Computed values

compound	space group	system	functional	volume [Å³/atom]	measured
P4S3 (tetraphosphorus trisulfide)	#166	-	rev-vdW-DF2	18.1	P4S3 (Pnma): volume = 24.29 Å³/atom (diffraction)
Co6SiGe3	#8	-	PET-OMAD-S (machine-learned potential)	12.1	-
Sn5SSe3Te	I4mm	-	DFT (r2SCAN)	28.3	-
Hf3ScP2	#115	-	DFT (r2SCAN)	17.5	-
Cu4BeZnGe2Se6Te2	#6	ε_biax = +0.8% in the (001) plane	DFT (PBEsol)	22.2	-
MgLaIrGe2	#119	uniaxial strain ε = +1.2% along [001]	HSEsol	19.2	-
SrPdSb3	#107	-	PET-OMat-S (machine-learned potential)	27.8	-
Hf2PtNiSi2	#160	-	PET-OMat-S (machine-learned potential)	17.4	-
Cd3S2Se	#15	-	PET-OMAD-S (machine-learned potential)	20.6	-
Hf2Ir2Co2InSi	#115	-	DFT (PBEsol)	15.1	-
GaAl4N2As3	I-4m2	at 12 GPa	r2SCAN+D3(BJ)	15.1	-
Pb4Sn3Te7	#160	ε_biax = -3.6% in the (0001) plane	DFT (r2SCAN)	32.6	-
MgTiN2	#141	-	DFT-LDA	9.3	-
SnZn5Te6	#156	-	DFT (r2SCAN)	30.8	-
Sn2Te2Se	#36	-	SG4	28.5	-
Au2CuAlTe4	C2	-	DFT (r2SCAN)	28.6	-
Ba3RuFe2S9	#164	-	DFT (PBEsol)	20.3	-
BaCa2Sn	Cmcm	+1.6% biaxial strain in the (001) plane	DFT (PBEsol)	38.5	-
MnNiCl6	P-31m	-	r2SCAN+rVV10	22.4	-
Ba2MnP2O8	#12	ε_biax = +0.8% in the (001) plane	DFT (r2SCAN)	16.6	unstrained Ba2MnP2O8 (P21/c): volume = 14.89 Å³/atom (diffraction)
SiO2 (silicon(IV) oxide)	#164	-	rev-vdW-DF2	9.6	SiO2 (P3221): volume = 13.03 Å³/atom (diffraction)
HfSnO4	Cmmm	-	PET-OMat-S (machine-learned potential)	12.7	-
NiFe	#129	-	DFT (PBEsol)	10.7	NiFe (P4/mmm): volume = 11.49 Å³/atom (diffraction)
GeS2 (germanium disulphide)	#137	uniaxial strain ε = +2% along [001]	r2SCAN+D3(BJ)	22.6	unstrained GeS2 (I-42d): volume = 22.88 Å³/atom (diffraction)